{"compound": "Ag5ZnSb", "space_group": "P4/mmm", "method": "PET-OMat-S (machine-learned potential)", "G_VRH [GPa]": 20.43, "isotropic Young's modulus in the Voigt–Reuss–Hill (VRH) scheme [GPa]": 55.89, "elastic constant C11 [GPa]": 87.21, "elastic constant C12 [GPa]": 54.08, "elastic constant C13 [GPa]": 66.39, "elastic constant C33 [GPa]": 91.93}
{"compound": "Pd8Si2P (110) surface", "space_group": "No. 12", "system": "slab thickness = 11.6 Å", "method": "r2SCAN meta-GGA", "surface energy per unit area [J m⁻²]": 1.59}
{"compound": "InAl3P3As", "space_group": "No. 25", "system": "C dopant on a P site (site 3 of 3), site fraction 1/12", "method": "HSE06 hybrid DFT", "calculated largest E_g near the Fermi energy [eV]": 1.783, "calculated E_LUMO − E_HOMO [eV]": 0.000}
{"compound": "V4W5 (100) surface", "space_group": "No. 139", "system": "slab thickness = 9.2 Å", "method": "DFT (PBEsol)", "electronic density of states near the Fermi level (within about 0.2 eV) [states/eV per atom]": 1.104, "spin polarization around the Fermi energy [%]": 28.49, "maximum site-projected spin moment [μ_B]": 1.204}
{"compound": "InGa2Al5N8", "space_group": "No. 25", "system": "neutral N-site vacancy (site 2 of 6), relative to the pure elements, supercell of 32 atoms", "method": "TM", "remark": "doubtful: it includes the strain energy of another functional's geometry", "formation energy [eV]": 4.31}
{"compound": "Sr2Zn4AlSn3", "space_group": "P-4m2", "system": "La substituting for Sr, 1 in 8", "method": "DFT (PBEsol)", "remark": "doubtful", "electronic density of states near the Fermi level (within about 0.4 eV) [states/eV per atom]": 0.240}
{"compound": "SrYAuSe3", "space_group": "Cmcm", "system": "Bi substituting for Se (6-fold site), 1 in 18", "method": "r2SCAN meta-GGA", "length of lattice vector a [Å]": 4.167, "unit-cell edge length b [Å]": 14.03, "c-axis length [Å]": 10.72, "mean dopant-site bond length (CN = 6) [Å]": 3.046, "lattice volume change on a per-atom basis [%]": 2.262}
{"compound": "L12 Ni3Ge", "system": "Au dopant on a Ni site, 16.7% Au substitution", "method": "r2SCAN+SOC", "electronic density of states near the Fermi level (within about 0.4 eV) [states/eV per atom]": 0.559}
{"compound": "Co2ZnAl3", "space_group": "No. 123", "method": "HSE06 hybrid DFT", "net spin moment [μ_B/atom]": 0.22}
{"compound": "Sc2AlSi2", "space_group": "No. 12", "method": "DFT (PBEsol)", "electronic density of states near the Fermi level (within about 0.4 eV) [states/eV per atom]": 0.474}
{"compound": "kesterite copper zinc tin selenide", "system": "Na dopant on a Cu site (site 2 of 2), site fraction 1/10", "method": "HSE06 hybrid DFT", "substitution energy [eV]": -1.03}
{"compound": "PtCu2Ni4", "space_group": "No. 2", "method": "N12", "electronic density of states near the Fermi level (within about 0.4 eV) [states/eV per atom]": 1.378, "spin polarization around the Fermi energy [%]": -34.67, "maximum site-projected spin moment [μ_B]": 0.422}
{"compound": "CdMnBr4", "space_group": "No. 166", "system": "Ga dopant on a Mn site, site fraction 1/4", "method": "r2SCAN+rVV10", "remark": "doubtful: the moment doesn't fit the electron count, so bands are partly filled on this k-mesh", "total spin magnetic moment of the cell [μ_B]": 14.23, "maximum site-projected spin moment [μ_B]": 4.504}
{"compound": "In3Al2N2P3 (010) surface", "space_group": "No. 44", "system": "slab thickness = 5.8 Å", "method": "HSE06 hybrid DFT", "conduction band minimum below the vacuum level [eV]": 4.23}
{"compound": "silver gallium ditelluride (010) surface", "space_group": "No. 14", "system": "slab thickness = 12.2 Å", "method": "DFT (PBEsol)", "surface energy per unit area [J m⁻²]": 0.25}
{"compound": "YSc2GaO", "space_group": "Cmcm", "method": "HSE06 hybrid DFT", "cell volume per atom [Å³ per atom]": 18.2}
{"compound": "WSSe", "space_group": "Pm", "system": "sheet, 2 layers", "method": "HSE06+D3(BJ)", "calculated minimum direct band gap [eV]": 2.052, "m_h* (harmonic average over directions) [m₀]": 1.008, "measured": "WSSe (alloy, P63/mmc): optical gap 1.77 eV (1 layer, micro-photoluminescence peak)"}
{"compound": "MnPt7Si2", "space_group": "No. 139", "method": "DFT (PBEsol)", "remark": "not the ground state", "lowest ω_opt(Γ) (< 0 if imaginary) [1/cm]": 63.99}
{"compound": "W2MoSe2Te4", "space_group": "No. 187", "system": "neutral Se-on-Te antisite (site 1 of 2), relative to the pure elements, supercell of 36 atoms", "method": "HSE06 hybrid DFT", "remark": "doubtful: it includes the strain energy of another functional's geometry", "formation energy [eV]": -0.76}
{"compound": "RbIrPoO6", "space_group": "P312", "method": "r2SCAN meta-GGA", "remark": "doubtful", "electron band mass [m₀]": 1.19}
{"compound": "CdI2-type nickel(IV) oxide", "system": "Se dopant on an O site, site fraction 1/18", "method": "GW (G0W0@HSE06)", "calculated largest E_g near the Fermi energy [eV]": 1.714, "calculated E_LUMO − E_HOMO [eV]": 1.714}
{"compound": "Ba2PoMnO6 (110) surface", "space_group": "No. 225", "system": "slab thickness = 8.7 Å", "method": "r2SCAN meta-GGA", "remark": "not the ground state", "mean nearest-neighbour distance [Å]": 2.090, "film thickness (nucleus to nucleus) [Å]": 8.194, "smallest interatomic separation [Å]": 1.709}
{"compound": "H4MnPO5F", "space_group": "No. 2", "system": "neutral H-site vacancy (site 3 of 4), relative to the pure elements, supercell of 24 atoms", "method": "rVV10", "formation energy [eV]": 1.07}
{"compound": "InGaSTe", "space_group": "No. 160", "system": "nanosheet, 1 ML", "method": "HISS", "calculated minimum direct band gap [eV]": 2.717, "m_h* (harmonic average over directions) [m₀]": 0.204}